Simulation summary

At the PET-OMat-S (machine-learned potential) level, SrCd3O4 in Pm-3m, no. 221 shows a bulk elastic modulus of 108 GPa.
According to SevenNet-l3i5 (machine-learned potential), CoFe in Pm-3m, no. 221 has a bulk elastic modulus of 67 GPa. Measurements on it find a bulk modulus of 188 GPa (300 K).
According to MACE-MPA-0 (machine-learned potential), Cu has a bulk elastic modulus of 131 GPa. In experiments on it, the bulk modulus is 140 GPa (293 K, soft).
At the PBE level, rock-salt GaP shows a bulk elastic modulus of 88 GPa. Experimentally, GaP (cubic, F-43m) has a bulk modulus of 89 GPa.
At the Stillinger-Weber (force field) level, CdHg4S5 in R3m shows a bulk elastic modulus of 67 GPa.
At the PBE level, Ir shows a bulk elastic modulus of 355 GPa. Experiment gives Ir (Fm-3m) a bulk modulus of 364 GPa.
At the MACE-MPA-0 (machine-learned potential) level, TiHf2NbSi4 in Pmmm, no. 47 shows a bulk elastic modulus of 136 GPa.
At the PBE level, MgGa2P2 in R-3m, no. 166 shows a bulk elastic modulus of 67 GPa.
At the AM05 level, Pd in Fm-3m shows a bulk elastic modulus of 202 GPa. Experimentally, Pd (Fm-3m) has a bulk modulus of 182 GPa (293 K).
At the PBEsol level, trigonal Se in P3121, no. 152 (remark: doubtful: it relaxed to a cell whose proportions differ from the given one's by over 8%) shows a bulk elastic modulus of 29 GPa. When it is measured, the bulk modulus is 9.1 GPa (hexagonal, 298 K).
At the SevenNet-l3i5 (machine-learned potential) level, PbSb2O6 in R3, no. 146 shows a bulk elastic modulus of 36 GPa.
According to PET-MAD-S 1.6 (machine-learned potential), TaN in P63/mmc, no. 194 has a bulk elastic modulus of 290 GPa. As measured, TaN (phase not stated) has a bulk modulus of 288 GPa.
According to MACE-MPA-0 (machine-learned potential), Fe3MnPtNi in P3m1, no. 156 has a bulk elastic modulus of 162 GPa.
According to SevenNet-0 (machine-learned potential), Rb2AuCuO2 in C2/m, no. 12 has a bulk elastic modulus of 20 GPa.
According to PBE, GeSi3 in P-4m2, no. 115 has a bulk elastic modulus of 82 GPa.
According to MACE-MPA-0+D3(BJ) (machine-learned potential), Bi5Sb3Se12 in Pm, no. 6 has a bulk elastic modulus of 34 GPa.
According to SevenNet-l3i5 (machine-learned potential), Ce3ZrO8 in P4/mmm, no. 123 has a bulk elastic modulus of 189 GPa.
At the SevenNet-0 (machine-learned potential) level, Sc2InGaO6 in R3, no. 146 shows a bulk elastic modulus of 169 GPa.
At the PET-OMat-S+D3(BJ) (machine-learned potential) level, Au3SbS3 in R3c, no. 161 shows a bulk elastic modulus of 48 GPa.
According to PBE+D3(BJ), Cs3Cl2Br in P-6m2, no. 187 has a bulk elastic modulus of 14 GPa.
At the PET-MAD-S 1.6 (machine-learned potential) level, ScZn2Te3F in P-6m2, no. 187 shows a bulk elastic modulus of 68 GPa.
At the Stillinger-Weber (force field) level, HgZn3Se2Te2 in P3m1, no. 156 shows a bulk elastic modulus of 63 GPa.
According to MACE-MPA-0 (machine-learned potential), layered LiRhO2 has a bulk elastic modulus of 119 GPa.
According to PBE, MgHgSeTe in R3m, no. 160 has a bulk elastic modulus of 38 GPa.
At the PET-OMat-S (machine-learned potential) level, GaAlAs2 in P4/mmm, no. 123 shows a bulk elastic modulus of 76 GPa.
According to LDA, Li3Cd in Fm-3m, no. 225 (on the lattice of Li3Au) has a bulk elastic modulus of 50 GPa.
According to PET-OMAD-S (machine-learned potential), TaNbP2 in Imm2, no. 44 has a bulk elastic modulus of 189 GPa.
According to PBEsol, delta-HfN has a bulk elastic modulus of 294 GPa. Measurements on it find a bulk modulus of 306 GPa (rock salt).
According to PET-MAD-S 1.6+D3(BJ) (machine-learned potential), ScSbSe2Te in R3m, no. 160 has a bulk elastic modulus of 40 GPa.
According to PBEsol, Ga3PSb2 in I-4m2, no. 119 has a bulk elastic modulus of 60 GPa.
According to EAM (force field), L12 Pd3Fe in Pm-3m has a bulk elastic modulus of 197 GPa. In experiments on Pd3Fe (Pm-3m), the bulk modulus is 188 GPa (atomically ordered cubic (Cu3Au type), single crystal, high-pressure single-crystal neutron diffraction).
At the PET-OMat-S (machine-learned potential) level, AgNiCu2Al4 in Pmmm shows a bulk elastic modulus of 118 GPa.